Calculated properties

LuNiSi3 (space group Cmmm) | rev-vdW-DF2 | longitudinal speed of sound 5.99 km/s | transverse speed of sound 3.56 km/s | Debye temperature 467 K
cubic ZnCo2O4 (space group Fd-3m) | PBE+D3 | volume 9.5 Å³ per atom
monoclinic KYbSiS4 (space group P2_1) | BEEF-vdW | calculated band gap 0.00 eV; vs experimental value: KYbSiS4 (monoclinic): band gap 2.34 eV (single crystal)
beta-AgI (space group P63mc) | AM05 | formation energy -0.20 eV per atom; vs experimental value: formation enthalpy -62 kJ/mol (hexagonal, 298 K)
Y3Al5O12 garnet | r2SCAN, at 300 K with vibrations | volume 10.9 Å³ per atom; vs experimental value: volume 10.83 Å³/atom (diffraction)
monoclinic K3GdF6 (space group P2_1/c) | r2SCANh | volume 18.9 Å³ per atom
hexagonal Th7Rh3 (space group P6_3mc) | OFR2 | lattice constant a 9.913 Å | lattice constant c 6.232 Å; vs experimental value: a = 10.031, c = 6.287 Å (D102)
cubic BN (space group F-43m) | PBE+D3 (remark: without LO-TO splitting) | highest zone-center phonon 1046 cm⁻¹; vs experimental value: highest zone-centre phonon 1056 cm⁻¹ (zinc blende (cubic), Raman scattering)
NdVO4 (space group I41/amd) | r2SCAN+rVV10 (remark: without LO-TO splitting) | highest zone-center phonon 905 cm⁻¹; vs experimental value: highest zone-centre phonon 871 cm⁻¹ (Raman)
PbVO2(SeO3)F (space group Pbca), on the r2SCAN structure | DFT-HSE06 | calculated band gap 4.07 eV; vs experimental value: PbVO2(SeO3)F (orthorhombic): band gap 2.69 eV
zircon-type TmPO4 | BLYP | elastic constant C33 354 GPa | elastic constant C44 75.0 GPa | elastic constant C66 23.7 GPa; vs experimental value: C44 67 GPa (zircon, earlier measurement), C66 16 GPa (zircon, earlier measurement)
orthorhombic Nd2Te3 (space group Pnma), on the r2SCAN+rVV10 structure | CAM-B3LYP (remark: 4f levels left out) | calculated least direct gap 2.78 eV; vs experimental value: Nd2Te3 (Th3P4 type, I-43d): band gap 0.6 eV
rhombohedral B6P (space group R-3m) | rVV10 | formation energy -0.31 eV per atom; vs experimental value: formation enthalpy -129.7 kJ/mol, or -0.19204 eV/atom (298 K, from white phosphorus; uncertainty up to 25 kcal/mol; assumed Debye temperature used, vapour equilibrium)
monoclinic InNbO4 | DFT-PBE | isotropic shear modulus 59.2 GPa | isotropic Young's modulus 158 GPa | isotropic Poisson's ratio 0.336 | elastic constant C11 237 GPa | elastic constant C12 130 GPa | elastic constant C13 134 GPa
cubic NiO | AM05 | bulk modulus 220 GPa; vs experimental value: bulk modulus 195 GPa (bunsenite, adiabatic, compression data refitted with Birch-Murnaghan equation)
spinel CuV2S4 | rVV10 (remark: in its own antiferromagnetic order) | magnetic moment 0.00 μB per atom